crystal	symmetry	system	expt.	method	remark	result
ordered Mg₀.₇₅Hg₀.₂₅O	P3m1, trigonal	-	-	WC	-	cell volume per atom 13.3 Å^3/atom
Cd₅ZnS₂Te₄	P3m1, trigonal	-	-	HSE06	-	calculated smallest valence-to-conduction band gap at the same k-point 1.055 eV
SrCa4O5	C2/m	-1.6% biaxial strain in the (001) plane	-	HISS	-	calculated smallest valence-to-conduction band gap at the same k-point 6.279 eV
Rh₉TiZr₂	P3̄m1, trigonal	-	-	optB86b-vdW	doubtful: it includes the strain energy of another functional's geometry	formation energy per atom -0.67 eV per atom
ordered In₀.₂₅Ga₀.₇₅P	P3m1, trigonal	-1.2% (101̄0) biaxial strain	-	PBEsol	doubtful	average ε∞ 10.49; mean long-wavelength refractive index 3.239
InTe	Fm3̄m, cubic	+4.5% shear, axes [001] and [110]	-	PBEsol+SOC	without LO-TO splitting	top zone-centre optical mode 90 cm⁻¹
SnZnCdO₄	Imma, orthorhombic	-	-	PET-OMat-S (machine-learned potential)	without LO-TO splitting	top zone-centre optical mode 559 cm⁻¹
Zn₂BeSTe₂	P6₃mc, hexagonal	-1.5% (112̄0) biaxial strain	-	HSE06	without LO-TO splitting	top zone-centre optical mode 602 cm⁻¹
A15 V₃Ge	Pm3̄n, cubic	uniaxial strain ε = -1.5% along [001]	-	rev-vdW-DF2	-	lowest optical-branch frequency at the BZ center (negative for an imaginary mode) 129.1 cm⁻¹
Ni₅Co	P4/mmm, tetragonal	uniaxial strain ε = -0.8% along [110]	-	r2SCAN	-	net magnetic moment μ 0.93 μB per atom
AuCa₂	Cmce, orthorhombic	under uniaxial strain of +1% in the [100] direction, other dimensions fixed	-	LDA	-	average DOS within approximately ±0.2 eV of the Fermi level 0.802 states/eV per atom
monoclinic Ag₂CO₃	-	-	volume = 12.57 Å³/atom (diffraction)	HSE06	-	cell volume per atom 13.6 Å^3/atom
NbLiK₂O₄	I4̄, tetragonal	-	-	HSE06	-	calculated smallest valence-to-conduction band gap at the same k-point 6.127 eV
ZnCdMg₆Te₈	P4/mmm, tetragonal	-	-	MACE-MPA-0 (machine-learned potential)	-	elastic stiffness coefficient c44 21.52 GPa; Hill-averaged Poisson ratio 0.279; longitudinal acoustic velocity (polycrystalline average) 3.735 km/s; isotropic aggregate VS 2.069 km/s; θD from the mean sound velocity 229.1 K
Cu₂BaGeS₃Se	P1, triclinic	+1% (100) biaxial strain	-	PET-OMat-S (machine-learned potential)	doubtful: this method may have relaxed the cell to another structure than the given one	lowest optical-branch frequency at the BZ center (negative for an imaginary mode) 31.50 cm⁻¹
Pd₅CuTi₂	I4/mmm, tetragonal	-	-	PBEsol	-	lowest optical-branch frequency at the BZ center (negative for an imaginary mode) 86.00 cm⁻¹
HgLiAgSiS₄	I4̄, tetragonal	-	-	PBEsol+D3(BJ)	-	lowest optical-branch frequency at the BZ center (negative for an imaginary mode) 25.56 cm⁻¹
L10 FeNi	-	uniaxial strain ε = +1.5% along [100]	-	r2SCAN	-	lowest optical-branch frequency at the BZ center (negative for an imaginary mode) 211.9 cm⁻¹
MgC₂	C2/m, monoclinic	-	-	DD-r²SCANH	-	calculated smallest valence-to-conduction band gap at the same k-point 5.734 eV
PtCl₂Br₂	P2/m, monoclinic	-	-	r²SCAN+D3(BJ)	doubtful	calculated energy band gap 0.68 eV
In₂PBi	I4̄2d, tetragonal	-	-	revTPSS	-	calculated energy band gap 0.00 eV
BaAg2SnS4	I222	-1.2% uniaxial strain along [010]	-	MACE-MPA-0 (machine-learned potential)	-	lowest optical-branch frequency at the BZ center (negative for an imaginary mode) 43.53 cm⁻¹
Sn₂FeLiO₆	R3, rhombohedral	-	-	HSE06	not the ground state	largest single-site spin moment (m_max) 4.186 μ_B
TaCa₂N₃	C2/c, monoclinic	-	-	evGW@r²SCAN	-	calculated energy band gap 2.82 eV
Zn₂Hg₂TeS₃	Cm, monoclinic	-	-	optPBE-vdW	-	formation energy per atom -0.42 eV per atom
ordered Ge₀.₈₇₅Si₀.₁₂₅	R3m, rhombohedral	-	-	r2SCAN	-	formation energy per atom 0.01 eV per atom
RuSn2	I4/mcm	+1.6% biaxial strain in the (100) plane	unstrained RuSn2 (I4/mcm): a = 6.389, c = 5.693 Å (diffraction)	r2SCAN	-	cell parameter along the c axis 5.859 Å; ρ_calc 9.389 g cm⁻³; avg. NN distance rNN 2.793 Å; minimum first-shell coordination distance d_min of Sn 2.793 Å; longest Sn–X distance (X = first-shell neighbor) 3.629 Å; (100) out-of-plane strain -1.209 %
PtGe	C2/m, monoclinic	at 2 GPa	-	PET-MAD-S 1.6 (machine-learned potential)	without LO-TO splitting	top zone-centre optical mode 285 cm⁻¹
AuAg₂	I4/mmm, tetragonal	-	-	HSE06	-	cell volume per atom 17.6 Å^3/atom
BaPtAs2O8	C2/m	-	-	LMBJ	doubtful	direction-averaged hole mass mh (harmonic mean) 2.872 m₀
Ga₃In₃S₃Te₂Se	P31m, trigonal	-	-	SevenNet-0+D3(BJ) (machine-learned potential)	without LO-TO splitting	top zone-centre optical mode 263 cm⁻¹
La2SbSe	P4/mmm	-	-	r2SCAN	-	average DOS within approximately ±0.2 eV of the Fermi level 0.436 states/eV per atom; average Fermi velocity 6.147 10⁵ m/s; Drude plasma energy ħω_p averaged over directions 3.782 eV; in-plane Drude plasma frequency 3.711 eV; ħω_p,c 3.920 eV; orientationally averaged ρλ figure of merit 22.42 10⁻¹⁶ Ω m²